Task: estimate the SCAN result for ZrHf2Lu [Pmm2].
Answer: enthalpy of formation 0.03 eV atom⁻¹

Task: estimate the PW91 result for CuHgMg [Imma].
Answer: DOS near E_F (about ±0.2 eV) 0.313 states/eV per atom

Q: What does optB88-vdW give for OsSi [Pm-3m] (+1.5% shear strain between [110] and [001])?
A: The ΔE vs. the undeformed cell is 0.720 meV/atom and the shearing stress is 1.251 GPa.

Task: estimate the PET-OMat-S (machine-learned potential) result for ZnSnO3 [C2/m] (+1.6% biaxial strain in the (100) plane, other dimensions held).
Answer: ΔE vs. the undeformed cell 5.400 meV/atom and mean in-plane stress (negative in compression) 4.074 GPa

Task: estimate the GGA-PBEsol result for Zn2AuCuGe2 [R3m] (-2% uniaxial strain along [0001]).
Answer: DOS near E_F (about ±0.2 eV) 0.303 states/eV per atom, ΔE vs. the undeformed cell 1.843 meV/atom and uniaxial stress (+ tensile, − compressive) -1.635 GPa

Q: What does MACE-MPA-0+D3(BJ) (machine-learned potential) give for ordered MoSe1.5Te0.5 [P3m1] (-1% uniaxial strain along [11-20])?
A: The ΔE vs. the undeformed cell is 0.925 meV/atom and the uniaxial stress (+ tensile, − compressive) is -1.414 GPa.

Q: What does WC give for a sheet of ZrSnS4 (remark: doubtful: the gap is so narrow that the bands may be inverted)?
A: The harmonic average of the effective mass of holes over crystal directions is 0.319 m_e.

Measurements on GaSb (F-43m) find a highest zone-centre phonon of 226 cm⁻¹ (by Raman scattering, on a bulk sample).
Q: What does LDA give for GaSb (gallium(III) antimonide) (-2% biaxial strain in the (001) plane) (remark: without LO-TO splitting)?
A: The highest Γ-point phonon frequency is 239 cm⁻¹.